Calculated properties

[HSE06] monoclinic cadmium metasilicate: unit-cell edge length a = 6.989 Å, lattice parameter b = 7.288 Å, lattice parameter c = 15.159 Å, beta = 95.10 deg [measured: a = 6.946, b = 7.256, c = 15.07 Å (on the paper's own axes)]
[optB86b-vdW] In₂Li₂GeS₆ in #9: unit-cell edge length a = 12.222 Å, lattice parameter b = 7.087 Å, lattice parameter c = 12.194 Å, beta = 110.38 deg [measured: a = 12.165, b = 7.084, c = 12.131 Å (single crystal, 296 K, single-crystal diffraction, on the paper's own axes)]
[r2SCAN0] Th3P4-type La₃Te₄: unit-cell edge length a = 9.686 Å [measured: a = 9.626 Å (cubic Th3P4 type, 300 K, powder XRD Rietveld)]
[vdW-DF-cx] tetragonal cerium dicarbide: unit-cell edge length a = 3.721 Å, lattice parameter c = 6.283 Å [measured: a = 3.88, c = 6.49 Å (C11)]